compound; symmetry; method; remark; result; measured
ThPt2Si2; P4/nmm, No. 129; DFT-r2SCAN; -; "shear modulus G 72 GPa; Young's modulus 192 GPa"; -
CsSb4O6I; P6/mmm, No. 191; rev-vdW-DF2; -; density 4.91 g/cm3; -
zinc-blende AlP; -; an independent-particle absorption spectrum (r2SCAN, shifted to HSE06's gap); -; "high-frequency dielectric constant ε_∞ in the independent-particle approximation 7.36; long-wavelength birefringence in the independent-particle approximation 0.000; index of refraction n(λ → ∞) at the independent-particle level 2.71; spread of the absorption onset energy E_onset between polarisations 0.00 eV; theoretical energy of the absorption threshold above the fundamental gap 1.92 eV"; electronic permittivity = 7.54, refractive index = 3 (zincblende, 300 K)
Tl2Te3; Pnma, No. 62; DFT-r2SCAN; -; enthalpy of formation -0.2 eV per atom; Tl2Te3 (C2/c): formation enthalpy = -90.2 kJ/mol (at 298 K, by electromotive force measurements)
TiMoRe; P-3m1, No. 164; DFT-PBEsol; -; volume per atom 15 Å3/atom; -
Li2CdSnS4; I-42m, No. 121; r2SCAN, of the electrons alone, at long wavelengths; -; "refractive index n 2.164; Δn 0.088"; -
Ti2TaMo2S2; I4/mmm; r2SCAN, for the best-conducting or the mean polarisation; above a zero of ε1 at 1.11 eV that is too damped to count; lowest plasmon energy for the electric field along the most conductive direction or averaged over directions 22.69 eV; -
HgCd2S3; P3m1, No. 156; DFT-HSE06; -; theoretical electronic band gap 1.3 eV; -